Calculated properties

Formula & Space group & System & Theory & Remark & Result & experiment \\
\hline
titanium dioxide-B & - & (001) plane strained biaxially by +1.6% & GFN1-xTB (tight binding) & - & volume 10.8 Å³ per atom & unstrained TiO2 (P42/mnm): volume 10.41 Å³/atom (diffraction) \\
rubidium hydroxide & No. 63 & (001) plane strained biaxially by -2% & DFT (PBE) & - & lowest optical phonon at the zone centre (negative if imaginary) -219.1 cm⁻¹ & - \\
MgFe6Ga6 & No. 191 & - & DFT (PBEsol) & - & density 7.444 g/cm³; mean distance to the nearest neighbour 2.499 Å; lattice constant a 4.923 Å; lattice constant c 8.267 Å; mean distance from the Fe site to its 10 nearest neighbours 2.494 Å & - \\
θ-tantalum nitride & No. 187 & +2.4% [0001] uniaxial strain & DFT (PBE) & - & density of states within about 0.2 eV of the Fermi level 0.034 states/eV per atom; energy relative to the unstrained cell 14.24 meV/atom; uniaxial stress, positive in tension 17.14 GPa & - \\
YPd2Si2 & I4/mmm & - & DFT (PBEsol) & - & lowest optical phonon at the zone centre (negative if imaginary) 110.4 cm⁻¹ & - \\
ordered Cd0.5Zn0.5SnO3 & No. 146 & - & HSE06 hybrid DFT & - & calculated band gap 2.73 eV & - \\
copper(II) selenide & No. 129 & - & r2SCAN+D3(BJ) & - & density of states within about 0.2 eV of the Fermi level 0.685 states/eV per atom; mean Fermi velocity 4.648 10⁵ m/s & - \\
Cd3Se2Te & Cmc21 & +2% biaxial strain in the (010) plane & SevenNet-l3i5+D3(BJ) (machine-learned potential) & - & energy relative to the unstrained cell 5.092 meV/atom; mean in-plane stress, positive in tension 1.319 GPa & - \\
CaSn3Se2S2 & P4/mmm & - & DFT (PBEsol) & - & lattice constant a 5.833 Å; lattice constant c 5.838 Å; density 5.168 g/cm³; mean distance to the nearest neighbour 2.917 Å; shortest distance from Ca to its first shell of neighbours 2.917 Å; longest distance from Ca to its first shell of neighbours 2.919 Å & - \\
CdMnS2 & Cm & +2.4% uniaxial strain along [100] & r2SCAN meta-GGA & - & net magnetic moment 0.00 μB per atom & - \\
lithium hydrosulfide & No. 26 & - & TASK & - & calculated band gap 4.95 eV & - \\
Na3Cl2Br & I4/mmm & +3% biaxial strain in the (110) plane & DFT (PBEsol) & - & lowest optical phonon at the zone centre (negative if imaginary) 56.15 cm⁻¹; mean electronic relative permittivity 2.644; long-wavelength refractive index (mean over directions) 1.626 & - \\
HgZnSeTe & P3m1 & - & DFT (PBEsol) & - & formation energy -0.30 eV per atom & - \\
ordered Ga0.5Al0.5As & No. 156 & under 1.5 GPa pressure & PBE+D3(BJ) & - & mean electron effective mass 0.09 electron masses & - \\
boron antimonide & - & two-dimensional crystal, biaxial strain ε∥ = +1% & HSE06@PBE & - & ionization potential 4.64 eV & - \\
trigonal tellurium & No. 154 & -4.5% [1-100] uniaxial strain & PBE+D3(BJ) & without LO-TO splitting & highest zone-center phonon frequency 127 cm⁻¹ & unstrained Te (P3121): highest zone-centre phonon 141.2 cm⁻¹ (powder, Raman) \\
BaMgSTe & No. 160 & - & SevenNet-l3i5+D3(BJ) (machine-learned potential) & - & bulk modulus 48 GPa & - \\
ordered Ga0.75Al0.25N & No. 215 & - & GW (G0W0 from PBEsol) & - & calculated band gap 3.68 eV & Ga0.75Al0.25N (alloy, amorphous): optical gap 4.1 eV (film, from transmission cutoff near 300 nm, UV-visible transmission) \\
KBr & Pm-3m & - & GW (G0W0 from PBE) & - & calculated smallest direct gap 6.815 eV & KBr (rock salt, Fm-3m): band gap 7.4 eV (mostly low-temperature values) \\
HfPtS4 & No. 10 & +0.8% [001] uniaxial strain & PBE+D3(BJ) & - & lattice constant a 5.606 Å; lattice constant b 3.592 Å; lattice constant c 5.930 Å; density 6.982 g/cm³; mean distance to the nearest neighbour 2.447 Å; shortest distance from Pt to its first shell of neighbours 2.418 Å & - \\
ordered ScGa0.5Al0.5O3 & No. 8 & (100) plane strained biaxially by +1.2% & DFT (PBEsol) & - & volume 11.1 Å³ per atom & - \\
CoNiPbS4 & Cm & - & DFT (PBEsol) & - & mean distance from the Pb site to its 6 nearest neighbours 2.735 Å & - \\
gray selenium (Se) & - & - & PBE+D3(BJ) & - & hole mass (harmonic mean over directions) 0.233 m_e & hole mass 1.4 m_e (trigonal, density-of-states) \\
ordered Ba0.5Sr0.5TiO3 & No. 8 & - & HSE06 hybrid DFT & - & calculated band gap 3.76 eV & Ba0.5Sr0.5TiO3 (alloy, Pm-3m): band gap 3.46 eV (film, optical absorption edge) \\
RuNi2Si6 & P-3m1 & - & MACE-MPA-0 (machine-learned potential) & - & shear modulus (Hill average) 30.88 GPa; Young's modulus (Hill average) 86.90 GPa; elastic constant C11 184.9 GPa; elastic constant C12 133.7 GPa; elastic constant C13 134.3 GPa; elastic constant C33 245.2 GPa & - \\
Mo4S3Se3Te2 & P3m1 & - & DFT (PBEsol) & doubtful: the gap is so narrow that the bands may be inverted & hole mass (harmonic mean over directions) 0.939 m_e & - \\
Pb2RuNbO6 & No. 127 & - & DFT (PBE) & - & net magnetic moment 0.10 μB per atom & - \\
rhombohedral GaLaO3 & R-3c & -1.2% biaxial strain in the (0001) plane & PET-MAD-S 1.6+D3(BJ) (machine-learned potential) & - & volume 11.5 Å³ per atom & unstrained GaLaO3 (R-3c): volume 11.91 Å³/atom (diffraction) \\
InAl2P3 & No. 156 & ε = +2% along [1-100], all other strain components zero & DFT-LDA & - & energy relative to the unstrained cell 3.853 meV/atom; uniaxial stress, positive in tension 2.784 GPa & - \\
Ir2Co3 & No. 71 & (001) plane strained biaxially by -1.5% & DFT (PBE) & - & volume 12.3 Å³ per atom & - \\
Gd6Ag23Ge & Fm-3m & - & PBE+U & - & largest spin moment on one atom 6.970 μB & - \\
HfTiC2 & Pmmn & - & PET-OMAD-S (machine-learned potential) & - & volume 11.1 Å³ per atom & - \\